Crystal	Space group	Case	Theory	Remark	Result	expt.
TiNiGeV	Pmn2_1	-	DFT (LDA)	doubtful: it includes the strain energy of another functional's geometry	E_form -0.37 eV atom⁻¹	-
ScLaBiAlO6	R3	-	DFT-PBE	-	minimum optical phonon frequency ω_min at the Γ point (imaginary modes negative) 82.40 cm⁻¹	-
alpha-lithium metaborate	-	uniaxial strain ∥ [001]: -2.25%	HSE06@PBE	-	theoretical Eg 7.64 eV	unstrained LiBO2 (P21/c): optical gap 7.56 eV (vacuum-UV transmission cutoff)
Hf3GeO8	P2/m	-	LAK	doubtful: it includes the strain energy of another functional's geometry	E_form -3.39 eV atom⁻¹	-
H12CrN4Cl2I	C2/m	-	DFT-PBEsol	-	theoretical Eg 2.19 eV	-
MnFePtCo	P4mm	-	DFT-PBE	-	E_form -0.13 eV atom⁻¹	-
beta-Pd3Mg	Pm-3m	-	PET-OMAD-S (machine-learned potential)	-	B0 148 GPa	-
ordered AlAs0.5Sb0.5	R3m	-	PET-MAD-S 1.6 (machine-learned potential)	-	volume 26.1 Å³/atom	-
TmTb2Ni3Ga8	Immm	-	DFT-PBE	-	volume 17.2 Å³/atom	-
Pd3Ag3Sn2	Pmm2	lattice fixed to that of Ni3Ag3Sn2	SCAN	-	density of states within about 0.2 eV of the Fermi energy 0.368 states/eV per atom	-
WZ indium phosphide	-	-	DFT-r2SCAN	-	minimum optical phonon frequency ω_min at the Γ point (imaginary modes negative) 53.88 cm⁻¹	-
VTaO4	R-3m	-	DFT-PBE	-	E_form -2.40 eV atom⁻¹	-
hafnium nitride (HfN)	P6_3/mmc	uniaxial strain ∥ [0001]: +1.6%	DFT-r2SCAN	without LO-TO splitting	highest Γ-point phonon frequency 624 cm⁻¹	-
La2CoCuSb4	P-4m2	+1.5% equibiaxial strain in (001)	DFT-PBEsol	-	strain perpendicular to the (001) plane -1.412 %	-
HfGeSiO6	P2	-	MACE-MPA-0 (machine-learned potential)	-	minimum optical phonon frequency ω_min at the Γ point (imaginary modes negative) -73.77 cm⁻¹	-
MgSnSeTe	P4/mmm	+1.5% uniaxial deformation along [110], cell otherwise fixed	optB86b-vdW	-	theoretical Eg 0.00 eV	-
ordered Mg0.5Zn0.5O	R-3m	-1.5% equibiaxial strain in (0001)	revTPSS	-	theoretical Eg 2.48 eV	Mg0.5Zn0.5O (alloy): band gap 4.5 eV (film)
Lu2SbBi	R-3m	lattice fixed to that of La2SbBi	DFT-PBEsol	-	avg. NN distance rNN 3.237 Å; average Lu-site bond length (6 nearest neighbors) 3.251 Å	-
Ge3Si	P-6m2	+2% uniaxial strain along [0001], other dimensions held	DFT-PBE	without LO-TO splitting	highest Γ-point phonon frequency 422 cm⁻¹	-
InGa2Sb3	I-4m2	+2.4% equibiaxial strain in (100)	DFT (LDA)	-	elastic strain energy 10.74 meV atom⁻¹; avg. in-plane stress (+ = tension) 2.422 GPa	-
ReSSe	-	2D sheet	DFT-r2SCAN	doubtful	work function 4.24 eV	-
indium oxyfluoride (InOF)	Fddd	+0.75% equibiaxial strain in (010)	HSE06@PBE	-	theoretical minimum direct energy gap 2.772 eV	-
TiCoGe	P-62m	+1.5% biaxial strain in (0001), no Poisson relaxation	DFT-PBE	-	maximum atom-resolved spin moment 0.333 μ_B; elastic strain energy 6.339 meV atom⁻¹; avg. in-plane stress (+ = tension) 4.944 GPa	-
Ta2NbCN2	Ima2	-	PET-OMat-S (machine-learned potential)	-	B0 291 GPa	-
titanium monosilicide (TiSi)	Fm-3m	-	DFT-PBEsol	-	volume 16.0 Å³/atom	-
TaTiSi2	R-3m	-2% biaxial strain in the (0001) plane	RPBE	-	density of states within about 0.2 eV of the Fermi energy 0.569 states/eV per atom; mean Fermi velocity ⟨vF⟩ 4.225 10⁵ m/s	-
MoCrO5S	Pm	-1.5% biaxial strain in (001), no Poisson relaxation	PBE+D3(BJ)	-	minimum optical phonon frequency ω_min at the Γ point (imaginary modes negative) 30.13 cm⁻¹	-
Mn2Au	I4/mmm	-	DFT-PBEsol	not the ground state	volume 14.5 Å³/atom	volume 15.76 Å³/atom (diffraction)
K2Ti6V2O17	C2/m	-	PBE+U	-	maximum atom-resolved spin moment 1.020 μ_B	-
aluminum antimonide (AlSb)	-	+2.4% equibiaxial strain in (111)	PET-OMAD-S (machine-learned potential)	-	elastic strain energy 11.72 meV atom⁻¹; avg. in-plane stress (+ = tension) 2.620 GPa	-
Li2BiSbO6	R3	-	MACE-MPA-0 (machine-learned potential)	-	elastic constant C11 176.9 GPa; elastic constant C12 79.48 GPa; elastic constant C13 12.82 GPa; elastic constant C33 87.81 GPa; elastic constant C44 2.90 GPa	-
SnGe4Si	P3m1	-2.25% biaxial strain in (11-20), no Poisson relaxation	MACE-MPA-0 (machine-learned potential)	without LO-TO splitting	highest Γ-point phonon frequency 353 cm⁻¹	-